First-principles data

DFT-PBEsol predicts that a two-dimensional crystal of Hf2VSe6 has a density of states within about 0.4 eV of the Fermi energy of 0.441 states/eV per atom, a spin polarization around the Fermi energy of 72.30 % and a highest spin magnetic moment among all atomic sites of 1.206 μ_B.
DFT-r2SCAN gives an aluminum-for-germanium substitution (AlGe) in WMoGe2Si2 in Cmmm (on 1 of 12 sublattice sites) a density of states within about 0.4 eV of the Fermi energy of 0.165 states/eV per atom.
DFT-PBEsol gives a neutral C interstitial in TiMo6 in P-1 (28-atom cell) a density of states within about 0.4 eV of the Fermi energy of 0.616 states/eV per atom.
PW91 gives ordered EuSe0.75S0.25 in Pm-3m (remark: doubtful) a density of states within about 0.4 eV of the Fermi energy of 0.820 states/eV per atom and a spin polarization around the Fermi energy of 80.97 %.
RPBE gives a molybdenum-for-vanadium substitution (Mo_V) in 211 MAX phase V2AlC (on 1 of 16 sublattice sites) a density of states within about 0.4 eV of the Fermi energy of 0.550 states/eV per atom.
LAK gives a neutral missing cobalt atom (VCo) (12-fold site) in Co2Al5 in P63/mmc (28-atom host supercell) a density of states within about 0.4 eV of the Fermi energy of 0.273 states/eV per atom.
LAK gives a carbon-for-nitrogen substitution (C_N) (site 2 of 6) in TaVN2 in Cm (C doping level: 16.7%) a density of states within about 0.4 eV of the Fermi energy of 0.166 states/eV per atom.
TPSS gives a molybdenum-for-hafnium substitution (MoHf) (site 5 of 5) in Hf7TiC4N4 in Pmm2 (on 1 of 14 sublattice sites) a density of states within about 0.4 eV of the Fermi energy of 0.254 states/eV per atom.
DFT-PBE gives CaCu5-type YCo5 a density of states within about 0.4 eV of the Fermi energy of 1.412 states/eV per atom, a spin polarization around the Fermi energy of -66.70 % and a highest spin magnetic moment among all atomic sites of 1.512 μ_B. In the lab, it shows an ordered moment of 1.77 μB (for Co, polarized neutron diffraction).
DFT-PBEsol predicts that O substituting for N (site 1 of 3) in Hf3Zr2N5 in R-3m (20% O) has a density of states within about 0.4 eV of the Fermi energy of 0.339 states/eV per atom.
DFT-PBEsol gives a silicon-for-aluminum substitution (SiAl) in B2 IrAl (on 1 of 16 sublattice sites) (remark: doubtful) a density of states within about 0.4 eV of the Fermi energy of 0.343 states/eV per atom.
DFT (LDA) gives ordered PtS0.6Se1.4 in P3m1 a density of states within about 0.4 eV of the Fermi energy of 0.284 states/eV per atom.